Simulation summary

[rVV10] HfSn2Se6 [R-3], under uniaxial strain of +1.2% in the [11-20] direction: density of states within about 0.2 eV of the Fermi energy = 0.315 states/eV per atom, strain energy per atom = 0.827 meV per atom, applied uniaxial stress (σ > 0 for tension) = 0.755 GPa
[r2SCAN+SOC] IrRhZnGa [F-43m]: density of states within about 0.2 eV of the Fermi energy = 0.244 states/eV per atom, average electron speed at the Fermi level = 8.904 10⁵ m/s
[DFT-PBEsol] TaCdAg [P4/nmm]: density of states within about 0.2 eV of the Fermi energy = 0.641 states/eV per atom, unscreened plasma energy averaged over polarisation directions = 5.154 eV, unscreened plasma energy in the basal plane = 5.807 eV, c-axis unscreened plasma energy = 3.499 eV, direction-averaged ρλ = 11.12 10⁻¹⁶ Ω m², resistivity–mean free path product in the basal plane = 9.004 10⁻¹⁶ Ω m²
[DFT-PBEsol] HfPd6Zn [P4/mmm], -0.75% biaxial strain parallel to (001): density of states within about 0.2 eV of the Fermi energy = 0.783 states/eV per atom, strain energy per atom = 0.971 meV per atom, average in-plane stress (tensile positive) = -1.398 GPa
[DFT-PBEsol] PdPtAgGa [I4/mmm]: density of states within about 0.2 eV of the Fermi energy = 0.263 states/eV per atom
[DFT-PBEsol] VWRuC [P-6m2]: density of states within about 0.2 eV of the Fermi energy = 0.610 states/eV per atom, isotropic shear modulus μ (Hill approximation) = 129.6 GPa, Hill Young's modulus E_H = 340.0 GPa, elastic tensor component C11 = 526.8 GPa, elastic tensor component C12 = 172.2 GPa, elastic tensor component C13 = 189.5 GPa
[OFR2] Sc2TeS [P63/mmc]: density of states within about 0.2 eV of the Fermi energy = 0.342 states/eV per atom
[DFT (LDA)] Mg4AuTl [I422]: density of states within about 0.2 eV of the Fermi energy = 0.345 states/eV per atom
[r2SCAN+D4] In3GaPSb3 [R3m]: density of states within about 0.2 eV of the Fermi energy = 0.029 states/eV per atom
[r2SCAN+SOC] V2Pt3Zn [P4/mmm]: density of states within about 0.2 eV of the Fermi energy = 0.570 states/eV per atom
[vdW-DF3-opt1] SrPdNi [Imma]: density of states within about 0.2 eV of the Fermi energy = 0.669 states/eV per atom
[r2SCAN+D3(BJ)-ATM+SOC] Au3Cu [Cmmm]: density of states within about 0.2 eV of the Fermi energy = 0.288 states/eV per atom, average electron speed at the Fermi level = 10.82 10⁵ m/s
[WC] CuRh3 [I4/mmm]: density of states within about 0.2 eV of the Fermi energy = 1.195 states/eV per atom, average electron speed at the Fermi level = 3.107 10⁵ m/s
[HSE06+D3(BJ)] gray As [R-3m], -2% uniaxial strain along [11-20]: density of states within about 0.2 eV of the Fermi energy = 0.038 states/eV per atom, strain energy per atom = 2.777 meV per atom, applied uniaxial stress (σ > 0 for tension) = -2.287 GPa
[DFT (r2SCAN)] γ′-Ni3Al [Pm-3m]: density of states within about 0.2 eV of the Fermi energy = 0.555 states/eV per atom, average electron speed at the Fermi level = 3.164 10⁵ m/s, spin polarisation near the Fermi level = -62.70 %, largest local spin magnetic moment μ_spin = 0.343 μ_B; vs expt.: ordered moment 0.075 μB (cubic Cu3Au type (L1_2), for Ni, magnetisation)
[DFT (r2SCAN)] Pt6Al2B [Fm-3m]: density of states within about 0.2 eV of the Fermi energy = 0.440 states/eV per atom
[HISS] B2 PdCu, -0.5% biaxial strain parallel to (111): density of states within about 0.2 eV of the Fermi energy = 0.177 states/eV per atom, average electron speed at the Fermi level = 11.10 10⁵ m/s, strain energy per atom = 0.693 meV per atom, average in-plane stress (tensile positive) = -1.612 GPa
[LAK] Mg4Cu2SnGe [P-6m2]: density of states within about 0.2 eV of the Fermi energy = 0.310 states/eV per atom
[DFT-PBEsol] Ti2PdPtZn2In2 [P-4m2]: density of states within about 0.2 eV of the Fermi energy = 0.514 states/eV per atom
[DFT (r2SCAN)] rutile IrO2: density of states within about 0.2 eV of the Fermi energy = 0.479 states/eV per atom, unscreened plasma energy averaged over polarisation directions = 3.912 eV, unscreened plasma energy in the basal plane = 4.223 eV, c-axis unscreened plasma energy = 3.200 eV, direction-averaged ρλ = 11.97 10⁻¹⁶ Ω m², resistivity–mean free path product in the basal plane = 10.70 10⁻¹⁶ Ω m²
[hybrid DFT (HSE06)] Ba2YZrO6 [C2/m], +1.2% biaxial strain parallel to (001): density of states within about 0.2 eV of the Fermi energy = 0.677 states/eV per atom, strain energy per atom = 2.443 meV per atom, average in-plane stress (tensile positive) = 2.214 GPa
[optB86b-vdW] HfAlSe [P4/nmm]: density of states within about 0.2 eV of the Fermi energy = 0.434 states/eV per atom
[DFT (r2SCAN)] Pd2Si3 [P63/mmc]: density of states within about 0.2 eV of the Fermi energy = 0.257 states/eV per atom
[LDA (VWN)] Sc2AuCu [Fm-3m]: density of states within about 0.2 eV of the Fermi energy = 0.738 states/eV per atom, average electron speed at the Fermi level = 3.887 10⁵ m/s